First-principles data

According to GGA-PBEsol, TiCoGe in P-62m has a ΔEf of -0.67 eV per atom.
According to SevenNet-0 (machine-learned potential), Co in Fm-3m has a cell volume per atom of 10.9 Å³ per atom. In experiments on it, the volume is 11.17 Å³/atom (diffraction).
At the GGA-PBE level, the (010) facet of Li2CuO2 in Immm (slab thickness = 7.4 Å) shows a surface energy σ of 0.74 J/m2.
At the GGA-PBE level, TiPdSi2 in Pmn2_1 shows a N(E) within ~0.2 eV of EF of 0.416 states/eV per atom.
At the PET-OMat-S (machine-learned potential) level, CoPd in R-3m shows a cell volume per atom of 13.4 Å³ per atom.
According to GGA-PBE, P substituting for S in rock-salt BaS in Fm-3m (1 in 16) has a maximum local spin moment of 0.781 μB.
At the DFT-LDA level, the (11-20) surface of Ga2Al3As5 in Cm (8.0 Å film) shows a valence band maximum below the vacuum level of 5.31 eV.
At the revTPSS level, a neutral vacancy on the yttrium sublattice (site 2 of 2) in YScAlN3 in P1 (24-atom cell, chemical potentials of the pure elements) (remark: doubtful: it includes the strain energy of another functional's geometry) shows a ΔEf of 8.23 eV.
At the SevenNet-l3i5+D3(BJ) (machine-learned potential) level, MgZnO2 in R-3m shows a ΔEf of -2.10 eV per atom.
At the GGA-PBE level, LuScS2 in P4/mmm shows a N(E) within ~0.4 eV of EF of 0.490 states/eV per atom, a maximum phonon frequency at Γ (simulation cell) of 307.5 cm⁻¹ and an enthalpy of mixing ΔH_mix from the Fm-3m end members ScS and LuS of 4.126 meV per atom.
At the BLYP level, Cd substituting for Sb in a sheet of ScGe2SbSe5 (1 in 4) (remark: doubtful) shows a WF of 6.17 eV.
According to DFT-LDA, a cadmium substitutional on indium in InS in Pnnm (substitution level 1/16) (remark: doubtful: it relaxed to a cell whose proportions differ from the given one's by over 8%) has a calculated width of the largest electronic gap close to EF of 0.257 eV and a calculated occupied-unoccupied gap of 0.000 eV. In the lab, undoped InS (orthorhombic, Pnnm) shows a band gap of 1.9 eV.
According to r²SCAN, the (11-20) facet of AlBN2 in P3m1 (slab thickness = 7.1 Å) has a valence band maximum below the vacuum level of 5.10 eV.
According to GGA-PBEsol, CrFeAs in P4/nmm (remark: doubtful) has a unit-cell parameter a of 3.568 Å, a c of 5.853 Å, a ρ of 8.144 g/cm³, a mean NN distance of 2.377 Å and a smallest interatomic separation of 2.368 Å.
According to r2SCAN+SOC, NbWS2Se2 in P-6m2 has a N(E) within ~0.4 eV of EF of 0.393 states/eV per atom.
According to GGA-PBE, InScAl2N4 in Pm has a cell volume per atom of 12.9 Å³ per atom.
According to DFT-LDA, a two-dimensional crystal of NbWTe4 in Pmn2_1 (thickness of 4 layers) has an energy of cleavage of 0.44 J/m2.
At the GGA-PBEsol level, a neutral vacancy on the oxygen sublattice (next to 2 Ti) in Pb3ZrTi2O9 in Cmm2 (30-atom cell, chemical potentials of the pure elements) (remark: doubtful: it relaxed to a cell whose proportions differ from the given one's by over 8%) shows a ΔEf of 5.11 eV.
According to GGA-PBE, the (001) facet of SnSi2O6 in C2/c (slab thickness = 5.1 Å) has a surface energy σ of 1.43 J/m2.
According to PBE+D3(BJ), a neutral vacancy on the sulfur sublattice in 2H-TaS2 (supercell size: 24 atoms) (remark: doubtful) has a N(E) within ~0.4 eV of EF of 0.493 states/eV per atom.
At the r²SCAN level, the (010) facet of InGaAlP3 in Imm2 (slab thickness = 6.0 Å) (remark: doubtful: it includes the strain energy of another functional's geometry) shows a surface energy σ of 0.93 J/m2.
At the SevenNet-l3i5 (machine-learned potential) level, the (100) facet of tetragonal GeO2 (slab thickness = 6.6 Å) shows a surface energy σ of 0.78 J/m2.
At the GGA-PBEsol level, the (100) surface of In3P2Sb in I-4m2 (8.6 Å film) shows a mean NN distance of 2.576 Å, a distance between the top and bottom atomic planes of the slab of 7.146 Å and a smallest interatomic separation of 2.508 Å.
At the r²SCAN level, a neutral vacancy on the niobium sublattice in NbMoN2 in P-6m2 (supercell size: 48 atoms) shows a mean radial shift ⟨Δr⟩ of the defect's first neighbours (negative if inward) of 0.082 Å and a max. displacement of host atoms of 0.086 Å.
At the GGA-PBEsol level, the (010) facet of Cu3Al in P2_1/m (slab thickness = 5.4 Å) shows a WF of 4.28 eV.
At the GGA-PBEsol level, Cu substituting for Ni in RbNiCl3 in P63/mmc (1 in 6) (remark: doubtful: the moment doesn't fit the electron count, so bands are partly filled on this k-mesh) shows a cell spin magnetic moment of 10.85 μB and a maximum local spin moment of 1.413 μB.
According to HSE06@PBE, the (001) facet of rutile HfO2 (slab thickness = 4.8 Å) has a calculated Eg (direct) of 4.107 eV. Measurements on bulk HfO2 (monoclinic, P21/c) find a smallest direct gap of 5.61 eV (powder, 300 K, diffuse reflectance).
At the RPBE level, an indium substitutional on tin in half-Heusler HfNiSn in F-43m (substitution level 1/8) (remark: doubtful: it includes the strain energy of another functional's geometry) shows a substitution energy of 1.07 eV.
At the MACE-MPA-0 (machine-learned potential) level, the (100) facet of NbSiAs in P4/nmm (slab thickness = 10.4 Å) shows a surface energy σ of 1.87 J/m2.
According to HSE, a two-dimensional crystal of In2SeS in Pm (thickness of 2 layers) has a calculated Eg (direct) of 2.104 eV.
At the WC level, the (100) facet of TiNbO4 in I-4m2 (slab thickness = 7.8 Å) shows a N(E) within ~0.2 eV of EF of 0.184 states/eV per atom.
According to PBE0@PBE, the (001) facet of HfOS in P2_13 (slab thickness = 5.6 Å) has a valence band maximum below the vacuum level of 6.72 eV.